DFT results

revPBE gives SnHfO4 (Cmmm) a cell volume per atom of 13.0 Å^3/atom.

LDA predicts that NaCl-type ScP has a DOS near EF (about ±0.2 eV) of 0.134 states/eV per atom.

PBEsol predicts that La2Se2HI (Pmm2) (+2% biaxial strain in the (100) plane, other dimensions held) has a theoretical band gap of 0.22 eV.

PBE+D3(BJ) predicts that K4PbCTe (R3m, no. 160) (remark: doubtful) has a harmonic mean of the directional hole effective masses of 2.332 m_e.

PBEsol predicts that ordered W0.75Mo0.25O3 (I4mm, no. 107) (-1.6% uniaxial deformation along [110]) (remark: doubtful) has a me* of 0.23 m_e.

PBE gives Mn2Zn3Ga2 (Pnma, no. 62) a cell volume per atom of 14.9 Å^3/atom.

LDA gives La2O3 (P-3m1, no. 164) a cell volume per atom of 15.6 Å^3/atom. In experiments on La2O3 (Ia-3), the volume is 18.62 Å³/atom (diffraction).

HSE06@PBE gives InBN2 (Cm, no. 8) a theoretical band gap of 1.86 eV.

PBEsol predicts that MnZnO2 (P3m1, no. 156) (+1.6% uniaxial deformation along [1-100]) (remark: not the ground state) has a DOS near EF (about ±0.2 eV) of 0.104 states/eV per atom, a spin polarization near EF of 77.72 %, a maximum site-projected spin moment of 4.357 Bohr magnetons, an E_strain of 0.875 meV per atom and a uniaxial tensile stress (negative in compression) of 1.350 GPa.

PBE predicts that GaPb3 (P63/mmc, no. 194) (+1% biaxial strain parallel to (0001)) (remark: doubtful) has an E_strain of 1.395 meV per atom.

PBE gives ordered Ta0.4Nb0.6N (Cm, no. 8) (-2% biaxial strain parallel to (001)) a cell volume per atom of 10.6 Å^3/atom.

LDA gives LaSbAl2O6 (R32, no. 155) (remark: doubtful: it includes the strain energy of another functional's geometry) a formation energy per atom of -2.91 eV atom⁻¹.

PBEsol predicts that ordered Ge0.75Si0.25O2 (R-3, no. 148) (remark: without LO-TO splitting) has a maximum zone-center phonon frequency (no LO-TO splitting) of 737 1/cm.

PBEsol predicts that InGa5Sc2N8 (P-42m, no. 111) (-1% uniaxial deformation along [001]) has an E_strain of 0.455 meV per atom and a uniaxial tensile stress (negative in compression) of -1.143 GPa.

SevenNet-0 (machine-learned potential) gives PbBi2HfO6 (R32, no. 155) (pressure: 6 GPa) a cell volume per atom of 15.6 Å^3/atom.

PW91 gives MgScGaSnN4 (Pm) (+3.6% biaxial strain in the (100) plane) an E_strain of 23.10 meV per atom and a mean biaxial stress (tension positive) of 6.819 GPa.

MACE-MPA-0 (machine-learned potential) predicts that TiMoSi (F-43m) (remark: without LO-TO splitting) has a maximum zone-center phonon frequency (no LO-TO splitting) of 253 1/cm.

Stillinger-Weber (force field) gives ordered Cd0.2Hg0.8S (I-4m2, no. 119) a shear modulus (VRH average) of 27.25 GPa, a Young's modulus (Voigt–Reuss–Hill average) of 71.99 GPa, an elastic tensor component C11 of 106.4 GPa, an elastic tensor component C12 of 40.91 GPa, an elastic tensor component C13 of 53.16 GPa and an elastic tensor component C33 of 95.53 GPa.

MACE-MPA-0 (machine-learned potential) gives TaNb2CN2 (P3m1, no. 156) (biaxially strained by +1.5% in the (0001) plane, cell otherwise fixed) an E_strain of 11.95 meV per atom and a mean biaxial stress (tension positive) of 10.94 GPa.

PBE+D3(BJ) predicts that ScBP2 (P-3m1, no. 164) (+0.75% uniaxial deformation along [0001]) has a cell volume per atom of 13.9 Å^3/atom.

MACE-MPA-0 (machine-learned potential) predicts that SnSrZr2O6 (Amm2) has a lowest ω_opt(Γ) (< 0 if imaginary) of -97.92 1/cm.

PBEsol predicts that gamma′-Ni3Al (Pm-3m) (+0.8% uniaxial strain along [001]) has a DOS near EF (about ±0.2 eV) of 0.906 states/eV per atom, a mean Fermi velocity ⟨vF⟩ of 2.379 10⁵ m/s, a spin polarization near EF of -39.01 %, a maximum site-projected spin moment of 0.239 Bohr magnetons, an E_strain of 0.272 meV per atom and a uniaxial tensile stress (negative in compression) of 1.090 GPa. As measured, unstrained Ni3Al (cubic Cu3Au type (L1_2), Pm-3m) has an ordered moment of 0.075 μB (for Ni, magnetisation).

PBE predicts that 2H-AgInO2 (P63/mmc, no. 194) (-3% biaxial strain parallel to (0001)) (remark: doubtful: the gap is so narrow that the bands may be inverted) has a me* of 0.27 m_e.

LDA predicts that AlGaB2P4 (P-42m) has a cell volume per atom of 15.3 Å^3/atom.

r2SCAN+rVV10 predicts that ScB5As6 (Amm2, no. 38) (remark: doubtful: it includes the strain energy of another functional's geometry) has a formation energy per atom of 0.42 eV atom⁻¹.

GW (G₀W₀@PBE) gives Ga2AlP2As (P3m1) a theoretical band gap of 1.90 eV.

r2SCAN predicts that WReS4 (P-6m2, no. 187) (pressure: 4.5 GPa) has a net spin moment of 0.00 μB per atom.

revPBE predicts that LaZnSn (Ima2, no. 46) has a DOS near EF (about ±0.2 eV) of 0.563 states/eV per atom.

PBE predicts that ordered In0.4Al0.6N (R-3m, no. 166) (+1.2% biaxial strain parallel to (0001)) has a harmonic mean of the directional hole effective masses of 0.795 m_e, an E_strain of 4.411 meV per atom and a mean biaxial stress (tension positive) of 5.840 GPa.

PBEsol predicts that ordered AlSb0.6As0.4 (I-4m2, no. 119) has a me* of 0.13 m_e.

PBE predicts that Zn2GeSiN4 (P21, no. 4) ([001]–[010] shear strain: +6.75%) (remark: doubtful) has a harmonic mean of the directional hole effective masses of 0.717 m_e.

rev-vdW-DF2 gives SnGe3Te4 (Pm) (+3% biaxial strain in the (001) plane) a cell volume per atom of 30.5 Å^3/atom.